Simulation summary

GeMgO2 (P2_1/m)
functional: DFT (PBEsol)
formation energy from the elements: -1.79 eV atom⁻¹

Bi2RuScO6 (P4/mmm)
functional: DFT (PBEsol)
average DOS within approximately ±0.2 eV of the Fermi level: 0.373 states/eV per atom
spin polarization around the Fermi energy: -25.50 %
largest local spin magnetic moment μ_spin: 0.825 μB

RbYS2 (R-3m), -1% biaxial strain in the (11-20) plane
functional: HSE06@PBE
calculated E_gap: 3.35 eV
observed: RbYS2 (R-3m): band gap 4.04 eV (doped, band edge in photoluminescence excitation)

SnPtS2Se2 (P2/m)
functional: PBE+D3(BJ)
⟨d⟩ from the Sn site to its 6 NNs: 2.626 Å

ordered Mg0.5Zn0.5Te (R3m), -1.5% uniaxial strain along [11-20]
functional: DFT (PBEsol)
energy relative to the unstrained structure: 1.070 meV/atom
applied uniaxial stress (σ > 0 for tension): -0.726 GPa

Ti2TaAl3 (Pmmm), +1% biaxial strain in the (100) plane
functional: DFT (PBE)
volume per atom: 16.7 Å³ per atom

La2YLuO6 (Pm)
functional: DFT (PBEsol)
harmonic mean of the directional hole effective masses: 1.808 m₀

MgZnAl4S8 (F-43m), on the lattice of MgZnAl4Se8
functional: SCAN
calculated E_gap: 2.46 eV

Na3TaS4 (P-43m)
functional: DFT (r2SCAN)
formation energy from the elements: -1.31 eV atom⁻¹

SrPbTi2O6 (P4/mmm), +0.75% biaxial strain in the (001) plane
functional: PET-MAD-S 1.6 (machine-learned potential)
volume per atom: 12.1 Å³ per atom

Mg5STe4 (R3m)
functional: DFT (PBEsol)
harmonic mean of the directional hole effective masses: 0.473 m₀

Ba2ZrTiO6 (P4/mmm), +1% biaxial strain in the (001) plane
functional: DFT (PBE)
energy relative to the unstrained structure: 2.534 meV/atom
average in-plane stress (tensile positive): 3.038 GPa

PtHg2 (P4/mmm)
functional: vdW-DF2
volume per atom: 25.4 Å³ per atom
observed: volume 21.33 Å³/atom (diffraction)

Sc2PI3 (P4/mmm)
functional: DFT (PBE)
C33: 124.8 GPa
C44: 16.04 GPa
Poisson's ratio (Voigt–Reuss–Hill average): 0.251
longitudinal sound speed in the polycrystalline material: 4.211 km/s
transverse elastic wave velocity in the polycrystal: 2.428 km/s
θ_D from the mean sound velocity: 257.4 K

BaHf3O6 (R32), on the lattice of BaTi3O6
functional: DFT (PBEsol)
average DOS within approximately ±0.2 eV of the Fermi level: 0.650 states/eV per atom

hexagonal WSi2
functional: HSEsol
calculated E_g^dir: 1.102 eV

GdCoNi4 (Cmmm), +1.5% uniaxial strain along [100]
functional: WC
magnetization M: 1.61 μB per atom

Zr5C2N3 (R-3m)
functional: DFT (PBE)
calculated E_gap: 0.00 eV

Be4ReGa (F-43m)
functional: DFT (PBEsol)
calculated E_gap: 0.00 eV

GaB5N4P2 (Amm2), at 4.5 GPa
functional: HSE06@PBE
calculated E_gap: 1.13 eV

LuRu3B2 (P6/mmm)
functional: DFT (PBEsol)
average DOS within approximately ±0.2 eV of the Fermi level: 0.604 states/eV per atom

Li2NiIn (F-43m), -1.2% biaxial strain in the (111) plane
functional: DFT (PBE)
average DOS within approximately ±0.2 eV of the Fermi level: 0.450 states/eV per atom
average Fermi velocity: 6.988 10⁵ m/s

CoNiSi4 (P4/mmm), -0.75% uniaxial strain along [001]
functional: AM05
volume per atom: 12.5 Å³ per atom

LiPbP (P4_2/mmc)
functional: PET-MAD-S 1.6 (machine-learned potential)
wavenumber of the lowest-lying optical phonon at the Brillouin zone centre (negative if imaginary): -141.2 cm⁻¹